Calculations on Co6AsP (C2) with PET-OMat-S (machine-learned potential) yield a lowest optical phonon at the zone centre (negative if imaginary) of 75.01 cm⁻¹.
Calculations on SrLaScO4 (I4mm) with MACE-MPA-0 (machine-learned potential) yield a volume of 15 Å³/atom.
With r²SCAN+D4, we obtain for Mg₂CaSb₂ (P3̄m1) a volume of 28 Å³/atom. In the lab, it shows a volume of 28.51 Å³/atom (diffraction).
With GGA-PBEsol, we obtain for K6MnTe4 (P63mc) (no spin) a volume of 37 Å³/atom. As measured, K6MnTe4 (P63mc) has a volume of 39.30 Å³/atom (diffraction).
With r²SCAN, we obtain for Fe₄K₂O₇ (P3̄1m) a magnetic moment of 0.0 μB/atom.
Calculations on stishovite (SiO₂) (P4₂/mnm) with SevenNet-l3i5 (machine-learned potential) yield a volume of 8 Å³/atom. As measured, it has a volume of 7.76 Å³/atom (diffraction).
With r²SCAN, we obtain for Pd₄Ir₄GeSi₇ (Pm) (strained +3% in shear between [010] and [001]) a calculated band gap of 0.0 eV.
Calculations on Hf₂SrPbO₆ (I4̄2m) with revPBE (remark: doubtful) yield an electron effective mass of 0.47 m_e.